First-principles data

| compound | space group | case | theory | remark | result | measured |
|---|---|---|---|---|---|---|
| ordered Hf1.5Zr0.5N | C2/m | - | DFT (r2SCAN) | - | formation energy -1.38 eV per atom | - |
| Ni2VAl | Fm-3m | - | DFT (r2SCAN) | - | contrast of the reflectance between polarisations at 633 nm 0 points; mean ε2 of the transitions between bands from 800 to 2500 nm 31.2; mean absorption of a small sphere in water from 700 to 1350 nm 6.2 μm² per μm³; mean absorption of a small sphere in water from 400 to 700 nm 7.7 μm² per μm³ | - |
| Ba2GaSn3 | Cm | - | DFT (r2SCAN) | - | density 5.71 g/cm³; energy above competing phases 18 meV/atom; cohesive energy 3.45 eV/atom; states at Fermi level 0.43 per eV per atom | - |
| Ho2FeAl3 | R-3m | - | r2SCAN+rVV10 | - | width of the hyperbolic range of photon energy 0.00 eV; chroma C* 1; lightness L* 78; redness a* 1; yellowness b* 1; least plasma energy over polarisations 3.86 eV | - |
| W2SbAs3O12 | Pm | - | perturbation theory (r2SCAN) | - | electronic permittivity, as AMSET was given it 4.7 | - |
| PbFCl-type LaSeF | P4/nmm | - | hybrid DFT (HSE06) | - | computed band gap 1.99 eV | band gap = 2.3 eV (powder, diffuse reflectance) |
| Zn2SiO5 | Imm2 | - | DFT (r2SCAN) | - | electronic permittivity by r2SCAN 2.75 | - |
| GeAsSe | Pnna | - | strained cells' levels (r2SCAN, without spin-orbit coupling) | - | holes' deformation potential 0.9 eV | - |
| P4Se5 | P2_1 | - | r2SCAN+rVV10 | - | net magnetic moment 0.00 μB per atom | - |
| CsCd4As3 | P4/mmm | - | DFT (r2SCAN) | - | lattice thermal conductivity in its best direction at 300 K by the Boltzmann equation in r2SCAN 1.21 W/(m K) | - |
| TlTi3Te6 | P-3m1 | - | DFT (r2SCAN) | - | root-mean-square Fermi velocity 3.64 10⁵ m/s; plasma frequency along a 2.99 eV; plasma frequency along b 2.99 eV; plasma frequency along c 0.52 eV | - |
| Gd3YO6 | R-3 | - | Boltzmann equation in r2SCAN | without scattering by spins | ratio of the best direction's lattice thermal conductivity to the worst's at 300 K by the Boltzmann equation in r2SCAN 1.10; lattice thermal conductivity in its worst direction at 300 K by the Boltzmann equation in r2SCAN 9.52 W/(m K); mean lattice thermal conductivity at 300 K by the Boltzmann equation in r2SCAN 10.13 W/(m K) | - |
| ferropseudobrookite (FeTi2O5) | - | temperature: 300, mass of: O, mass: 4.9 | Boltzmann equation in r2SCAN+U, with O's mass set to 4.9 | without scattering by spins | mean lattice thermal conductivity at 300 K by the Boltzmann equation in r2SCAN+U, with one element's mass changed 12.94 W/(m K); lattice thermal conductivity in its best direction at 300 K by the Boltzmann equation in r2SCAN+U, with one element's mass changed 15.28 W/(m K); lattice thermal conductivity in its worst direction at 300 K by the Boltzmann equation in r2SCAN+U, with one element's mass changed 11.24 W/(m K); ratio of the best direction's lattice thermal conductivity to the worst's at 300 K by the Boltzmann equation in r2SCAN+U, with one element's mass changed 1.36; mean lattice thermal conductivity with one isotope of each element at 300 K by the Boltzmann equation in r2SCAN+U, with one element's mass changed 13.03 W/(m K); lattice thermal conductivity along a at 300 K by the Boltzmann equation in r2SCAN+U, with one element's mass changed 15.28 W/(m K) | - |
| BaFeF4 | Cmc2_1 | - | hybrid DFT (HSE06) | - | computed least direct gap 3.92 eV; density 4.79 g/cm³; energy above competing phases 1 meV/atom | density = 4.74 g/cm³ |
| BeAl2S4 | I-4 | - | hybrid DFT (HSE06) | - | volume 19.1 Å³ per atom | - |
| Ca3Ga2Si2 | Immm | - | r2SCAN, with independent particles | - | film's extinction coefficient k at 193 nm 2.02; film's refractive index n at 193 nm 1.22; thickness for an optical density of 3 at 193 nm 55 nm | - |